Computed values

| compound | symmetry | case | method | result | expt. |
|---|---|---|---|---|---|
| Sr3AsClBr2 | P4/mmm, No. 123 | (001)-plane biaxial strain: +1% | LC-ωPBE | calculated direct band gap 7.120 eV | - |
| KLiWO4 | I-4 | - | LDA+U | calculated direct band gap 4.737 eV | - |
| Cd2SnSe3S | Cm, No. 8 | uniaxial ε_[001] = +3.6%, ε_⊥ = 0 | DFT-r2SCAN | calculated direct band gap 1.583 eV | - |
| Sr3Mg2P4 | C2/m, No. 12 | - | DFT-HSE06 | calculated direct band gap 0.548 eV | - |
| Be4MgTe5 | I-4m2, No. 119 | - | PBEsol0 | calculated direct band gap 3.405 eV; median optical transition energy E_med 6.599 eV | - |
| Fr2NaLiSe2 | P-4m2 | -1.5% uniaxial strain along [100] | sX-LDA | calculated direct band gap 2.254 eV; median optical transition energy E_med 5.752 eV | - |
| Cd2Pb3SnS6 | P3m1, No. 156 | - | N12-SX | calculated direct band gap 1.007 eV | - |
| Sr4CaO5 | I4/m | - | B1WC | calculated direct band gap 4.747 eV | - |
| C8H9N3O2Se2 | P-1, No. 2 | lattice fixed to that of C8H9N3O2S2 | r2SCAN+D3(BJ) | calculated direct band gap 2.595 eV | - |
| ordered Ge0.9Sn0.1 | I-4, No. 82 | - | LAK | calculated direct band gap 0.528 eV | Ge0.9Sn0.1 (alloy, Fd-3m): smallest direct gap = 0.53 eV (film, 59 nm, 82 K, photovoltage spectroscopy) |
| Ga3Al5P7As | R3m | +1.5% biaxial strain in the (0001) plane | TM | calculated direct band gap 1.721 eV | - |
| Ca3PSb | Pmmn | on the lattice of Sr3PSb | GLLB-SC | calculated direct band gap 2.180 eV | - |
| ScZrTaO6 | P42nm | +2.25% shear strain between [001] and [110] | DD-RSH-CAM | calculated direct band gap 5.982 eV | - |
| BaSrTi2O6 | P4/mmm | +0.8% biaxial strain in the (001) plane | DFT-HSE06 | calculated direct band gap 3.433 eV | BaSrTi2O6 (alloy, Pm-3m): smallest direct gap = 3.96 eV (film, optical transmittance) |
| ordered In0.75Al0.25N | Cm, No. 8 | - | HSE06@PBE | calculated direct band gap 1.332 eV | - |
| ordered ScSbS0.5Te2.5 | - | atomically thin sheet | rev-vdW-DF2 | calculated direct band gap 0.869 eV | - |